tetragonal VPtGeSi (P4mm) by r²SCAN+rVV10 -> density of states N(E) averaged over approximately E_F ± 0.2 eV 0.622 states/eV per atom
rhombohedral GaTlF6 (R-3), -1.5% biaxial strain in the (0001) plane by HSE06 -> calculated band gap E_g 4.98 eV
simple cubic P by vdW-DF2 -> cell volume per atom 17.1 Å³/atom; vs lab value: P (Cmce): volume = 19.03 Å³/atom (293 K, diffraction)
rhombohedral Al2Ga3N4P (R3m) by WC (remark: doubtful: it includes the strain energy of another functional's geometry) -> E_form -0.83 eV/atom
orthorhombic Sb4N6Se (Pnnm) by HSE06 -> E_form 0.99 eV/atom
triclinic C6H8Al2O4 (P-1), +2% uniaxial strain along [001], other dimensions held by evGW@r²SCAN -> calculated minimum direct energy gap 6.317 eV
ZrTa3C2 (C2/m) by r2SCAN -> density of states N(E) averaged over approximately E_F ± 0.4 eV 0.461 states/eV per atom
hexagonal Ag3Au2Y3 (P-62m), +2% uniaxial strain along [11-20] by PBEsol -> density of states N(E) averaged over approximately E_F ± 0.2 eV 0.594 states/eV per atom, strain energy E_s 2.219 meV per atom, uniaxial normal stress (compression negative) 1.697 GPa
orthorhombic Cr3WTa4N4 (Amm2) by PBEsol+DMFT -> maximum PM-phase persistent d-shell moment 0.103 Bohr magnetons, max. d-shell μ_inst 1.906 Bohr magnetons
trigonal Mn2ScCaGe2 (P-3m1) by r2SCAN -> cell volume per atom 19.6 Å³/atom
rock-salt SrO by r²SCAN+rVV10 -> incompressibility 96 GPa; vs lab value: bulk modulus = 91 GPa (NaCl type, mean cation polyhedral modulus, equals crystal's by symmetry)
Ag4In3Sn2Sb (P3m1) by SevenNet-l3i5 (machine-learned potential) -> Hill-averaged shear modulus G_H 8.04 GPa, E_Hill 23.01 GPa, C11 59.39 GPa, C12 52.24 GPa, C13 49.01 GPa, C33 84.58 GPa
UAsTe (I4/mmm) by r2SCAN -> E_form -1.02 eV/atom
triclinic PdS6Br2 (P-1) by rev-vdW-DF2 -> crystallographic density D_x 3.613 g/cc, average nearest-neighbor distance ⟨d_NN⟩ 2.195 Å, unit-cell edge length b 7.191 Å, cell length c 7.661 Å, S-site bond distance averaged over the first neighbor shell 2.140 Å
tetragonal Cr3Ti2 (I4/mmm) by SevenNet-0 (machine-learned potential) (remark: without LO-TO splitting) -> maximum zone-center phonon frequency (no LO-TO splitting) 276 cm-1
GaNbF8 (Amm2), on the lattice of InNbF8 by LDA -> calculated band gap E_g 3.47 eV
rhombohedral Ga2MgGeO6 (R3) by r2SCAN -> crystallographic density D_x 5.704 g/cc, average nearest-neighbor distance ⟨d_NN⟩ 1.912 Å, unit cell dimension a 4.983 Å, cell length c 13.50 Å, average distance from the Ge site to its 6 nearest neighbors 1.910 Å
Y2Pt3PdAl2 (P3m1) by LDA -> density of states N(E) averaged over approximately E_F ± 0.2 eV 0.518 states/eV per atom
tetragonal MoZr2Hg (P4/mmm), on the lattice of MgZr2Mo by AM05 -> density of states N(E) averaged over approximately E_F ± 0.2 eV 0.844 states/eV per atom, mean carrier speed at the Fermi energy 3.595 10⁵ m/s
CuMo8 (I4/mmm), +1% uniaxial strain along [110] by LDA -> calculated band gap E_g 0.00 eV
tetragonal V2CuLaO7Cl (P4/mmm), on the lattice of LaCuTa2O7Cl by r2SCAN -> magnetic moment 0.08 μB per atom
trigonal TiNaS2 (P-3m1) by r2SCAN -> C13 32.88 GPa, C33 128.1 GPa, C44 37.54 GPa, isotropic Poisson ratio (VRH) 0.234, polycrystalline longitudinal sound velocity 6.350 km s⁻¹, speed of sound (shear waves, polycrystal) 3.742 km s⁻¹
hexagonal WTeO6 (P6/mmm), +2.4% biaxial strain in the (11-20) plane by PET-OMat-S (machine-learned potential) -> cell volume per atom 16.0 Å³/atom
orthorhombic VZrHf2N4 (Pmmm) by HSE06 -> polycrystalline longitudinal sound velocity 6.936 km s⁻¹, speed of sound (shear waves, polycrystal) 4.114 km s⁻¹, Debye temperature derived from elastic moduli 605.5 K